Computed values

[SevenNet-0 (machine-learned potential)] triclinic AgIrAu₁₀ (space group P1̄, no. 2): V/N = 17.8 Å^3/atom
[HSE06] tetragonal Ti₂Ag₃ (space group I4/mmm, no. 139): V/N = 17.4 Å^3/atom
[r2SCAN] monoclinic BaHg₂AlGe (space group C2, no. 5): V/N = 25.5 Å^3/atom
[SevenNet-0 (machine-learned potential)] tetragonal IrNiCuAl₃ (space group P4mm, no. 99) (remark: doubtful: it relaxed to a cell whose proportions differ from the given one's by over 8%): V/N = 13.2 Å^3/atom
[HSE06+D3] orthorhombic Sc₄Te₃SeCl₄ (space group Fmm2, no. 42): V/N = 28.2 Å^3/atom
[r2SCAN+D3(BJ)] Sb2Te3 (space group C2/m): V/N = 32.8 Å^3/atom; vs experiment: Sb2Te3 (R-3m): volume 31.97 Å³/atom (302 K, diffraction)
[r2SCAN] TiNi2Al (space group Fm-3m): V/N = 12.5 Å^3/atom
[MACE-MPA-0 (machine-learned potential)] hedyphane (Ca₂Pb₃As₃O₁₂Cl): V/N = 16.0 Å^3/atom; vs experiment: volume 15.23 Å³/atom (diffraction)
[PET-MAD-S 1.6 (machine-learned potential)] Cs2WOCl5 (space group I4mm): V/N = 29.9 Å^3/atom
[r2SCAN] Ag4PtCu3 (space group C2/m): V/N = 15.0 Å^3/atom
[PBEsol] orthorhombic YMnFeGe₂ (space group F222, no. 22): V/N = 15.8 Å^3/atom
[PET-MAD-S 1.6 (machine-learned potential)] monoclinic GeSi₅ (space group P2/c, no. 13): V/N = 20.6 Å^3/atom
[r2SCAN+SOC] orthorhombic Ir₄PtCu (space group Amm2, no. 38): V/N = 14.1 Å^3/atom
[r2SCAN+D3(BJ)] monoclinic Hf₃PtS₄Te₄ (space group P2/m, no. 10): V/N = 26.6 Å^3/atom
[PBEsol] Mg3MnO4 (space group I4/mmm) (remark: not the ground state): V/N = 9.7 Å^3/atom
[HSE06] tetragonal Ti₂NiPtAl₁₀ (space group I4/mmm, no. 139): V/N = 15.8 Å^3/atom